compound & symmetry & case & measured & functional & volume [Å³ per atom] \\
\hline
CoPtSi$_{2}$ & P2$_{1}$ & - & - & DFT-LDA & 12.2 \\
GaAlNSb & Pmm2 & - & - & rev-vdW-DF2 & 18.7 \\
YFe$_{3}$GaBi & P-6m2 & +1.5% strain applied along the [1-100] axis & - & SevenNet-0 (machine-learned potential) & 17.9 \\
Hf4Al2CN & P-3m1 & - & - & SevenNet-l3i5 (machine-learned potential) & 16.5 \\
Hf$_{3}$W$_{3}$Al$_{2}$C$_{4}$ & P3m1 & - & - & PET-OMat-S (machine-learned potential) & 13.6 \\
ZrTiN$_{2}$ & P4/mmm & - & - & GGA-PBE & 11.0 \\
TaNb$_{4}$C$_{5}$ & R-3m & +1.5% (0001) biaxial strain & - & GGA-PBE & 11.5 \\
rubidium hexafluoromanganate(IV) & Fm-3m & - & volume 16.64 Å³/atom (diffraction) & GGA-PBEsol & 16.8 \\
copper(I) sulfide & Pn-3m & +1.5% (001) biaxial strain & unstrained Cu2S (P43212): volume 15.02 Å³/atom (diffraction) & DFT-LDA & 18.7 \\
MnFeCo$_{6}$ & P4/mmm & pressure: 6 GPa & - & GGA-PBEsol & 10.0 \\
Ga$_{2}$PAs & P3m1 & - & - & GGA-PBE & 22.2 \\
VPt$_{2}$Se$_{4}$Te$_{2}$ & C2/m & - & - & PBE+D3(BJ) & 21.6 \\